First-principles data

When U3IrHg5 (space group P-62m, hexagonal) is calculated with PBE, the energy of formation is 0.0 eV/atom.
We ran r2SCAN on KIn2 (space group Imma, orthorhombic) and found that its net moment is 0.0 μB/atom.
When Ti3B2C2 (space group R-3m, rhombohedral) is calculated with r2SCAN+rVV10, the density is 4.76 g/cm³, the energy above competing phases is 10 meV/atom, the cohesive energy is 7.16 eV/atom and the states at Fermi level is 0.13 per eV per atom.
When VMn2Sb3 (space group P6_322, hexagonal) is calculated with r2SCAN, the net moment is 1.6 μB/atom.
We ran r2SCAN+U+rVV10 on WSF4 (space group Pca2_1, orthorhombic) and found that its volume is 17 Å³/atom. Experimentally, it has a volume of 18.40 Å³/atom (diffraction).
When CuFeCl6 (space group P-1) is calculated with r2SCAN+U+rVV10 (remark: the magnetic order is undecided), the largest atomic moment is 3.91 μB, the magnetisation is 0.20 T, the size of the spin polarisation at Fermi level is 100 % and the lead of parallel spins over the best other order is -17 meV per magnetic atom.
When Fe3VO6 (space group C2/c, monoclinic) is calculated with r2SCAN+U, the net moment is 0.2 μB/atom.
We ran r2SCAN on TlYF6 (space group P2_1/m, monoclinic) and found that its net moment is 0.0 μB/atom.
When NiV2Se4 (space group C2/m, monoclinic) is calculated with r2SCAN, the largest atomic moment is 1.85 μB, the magnetisation is 0.00 T and the lead of parallel spins over the best other order is -12 meV per magnetic atom.
We ran PBE on Sc6Be7Si5 (space group P-62m, hexagonal) and found that its net moment is 0.0 μB/atom.
We ran r2SCAN on HfMnSb2 (space group P-3m1) and found that its volume is 23 Å³/atom.
We ran r2SCAN on Zr3B2 (space group P6_3/mmc, hexagonal) and found that its density is 6.28 g/cm³, its energy above competing phases is 34 meV/atom, its cohesive energy is 6.49 eV/atom and its states at Fermi level is 0.48 per eV per atom.
When Mg(OH)2 (space group Pmn21) is calculated with r2SCAN+D3, the energy of formation is -1.9 eV/atom. Experiment gives Mg(OH)2 (trigonal, P-3m1) a formation enthalpy of -924.7 kJ/mol, or -1.917 eV/atom (298 K).
We ran r2SCAN on KGeCl3 (potassium trichlorogermanate) (space group P2_1/m, monoclinic) and found that its theoretical band gap is 4.0 eV.
We ran PBEsol+DMFT at 600 K, paramagnetic on Sr3Fe2O5Cl2 (space group I4/mmm, tetragonal) and found that its largest instantaneous local moment along one axis by DMFT is 4.67 μB, its paramagnet's largest lasting local moment along one axis by DMFT is 4.6 μB and its gap of the paramagnet by DMFT is 2.7 eV. Experimentally, Sr3Fe2O5Cl2 (I4/mmm) has an optical gap of 2.2 eV (from a Tauc plot that assumes a direct gap, at room temperature, by spectroscopic ellipsometry, on a single crystal).
We ran PBE on ordered Sc2TiGe0.5Si1.5 (space group Amm2, orthorhombic) and found that its density is 3.92 g/cm³, its energy above competing phases is 95 meV/atom, its cohesive energy is 5.16 eV/atom and its states at Fermi level is 1.22 per eV per atom.